Calculated properties

HSE03 run on CoRuSc4 (space group I422) finished: density of states within about 0.2 eV of the Fermi energy = 0.752 states/eV per atom
evGW0@r²SCAN run on zirconium(IV) sulfide (space group R-3m), under biaxial strain of -1.5% in the (0001) plane finished: calculated minimum direct band gap = 2.833 eV
DFT-LDA run on GaBaAs (space group P3m1) (remark: doubtful: the gap is so narrow that the bands may be inverted) finished: me* = 0.34 m_e
r2SCAN meta-GGA run on Fe2Mn2YLaP4 (space group C222) finished: mean atomic volume = 14.9 Å³ per atom
DFT-LDA run on wurtzite cadmium(II) oxide finished: mean atomic volume = 15.6 Å³ per atom; vs lab value: CdO (Fm-3m): volume = 12.94 Å³/atom (diffraction)
r2SCAN meta-GGA run on chalcopyrite magnesium silicon arsenide, under biaxial strain of +1.6% in the (100) plane finished: calculated band gap = 1.61 eV; vs lab value: unstrained MgSiAs2 (I-42d): band gap = 1.83 eV
HSE06 hybrid DFT run on Al3InSc2N6 (space group P-3m1) finished: bulk modulus K = 238 GPa
HSE06 hybrid DFT run on PtKRbH2 (space group R3m) finished: calculated band gap = 3.11 eV
N12 run on Ti3TaN (space group Pm-3m) finished: density of states within about 0.2 eV of the Fermi energy = 0.578 states/eV per atom, shear modulus (VRH average) = 86.63 GPa, Hill-averaged Young's modulus = 225.3 GPa, C11 = 280.2 GPa, C12 = 141.8 GPa, C44 = 100.7 GPa
r2SCAN meta-GGA run on FeTe5 (space group C2/m) (remark: doubtful) finished: mean atomic volume = 31.1 Å³ per atom
DFT-LDA run on GaV4GeC2 (space group P-6m2) finished: density of states within about 0.2 eV of the Fermi energy = 0.567 states/eV per atom
OFR2 run on Mn2Ge (space group P63/mmc), -1% biaxial strain in the (0001) plane finished: density of states within about 0.2 eV of the Fermi energy = 0.737 states/eV per atom, spin polarisation near the Fermi level = -15.85 %, largest on-site spin moment = 2.606 μ_B, E(ε) − E(0) = 3.971 meV atom⁻¹, direction-averaged in-plane stress σip (positive for tension) = -4.673 GPa